At the GGA-PBEsol level, CsNO3 (cesium nitrate) (space group Pa-3, No. 205) (remark: with most of the surface rearranged) shows a share of the equilibrium shape on its main form of face of 100 %, a flatness of the equilibrium shape of 1, an elongation of the equilibrium shape of 1 and a sphericity of the equilibrium shape of 0.90.
At the HSE level, Al1 Ga1 S2 (space group R3m, No. 160) shows a computed least direct gap of 3.29 eV and a computed band gap with spin-orbit coupling of 2.11 eV.
According to HSE, Cu4Mg3WO8 (space group R-3m) has a volume of 12 Å³/atom.
According to r²SCAN+rVV10, Ag3 F6 In1 (space group P42/mcm, No. 132) has a net moment of 0.0 μB/atom.
According to r²SCAN, the (0001) surface of ilmenite-type LiNbO3 (space group R-3) has a surface energy of 0.3 J/m2.
At the HSEsol level, Au8 In7 Se16 Tl1 (space group P-4, No. 81) shows a computed band gap of 2.1 eV.
At the r²SCAN+rVV10 level, Si (silicon) (space group Pbam, No. 55) shows a volume of 20 Å³/atom. In experiments on Si (Fd-3m), the volume is 20.02 Å³/atom (298 K, diffraction).
According to r²SCAN+rVV10, SO2F2 (sulfuryl fluoride) (space group Fmm2, No. 42) has a shear modulus of 8 GPa and a Young's modulus of 19 GPa.
According to HSE06+D3, Po1 S14 Ti6 (space group R-3, No. 148) has a density of 3.57 g/cm³ and an energy above competing phases of 89 meV/atom.
According to r²SCAN+U, a (010) slab of CuV2O6 (copper metavanadate) (space group P-1, No. 2) has a surface energy of 0.5 J/m2.
According to r²SCAN, Al3 Ga1 O6 (space group R3, No. 146) has a shear modulus of 146 GPa and a Young's modulus of 367 GPa.
According to r²SCAN+rVV10, Al2 As1 Ga2 Sb3 (space group P-4m2, No. 115) has a density of 4.85 g/cm³ and a cohesive energy of 3.41 eV/atom.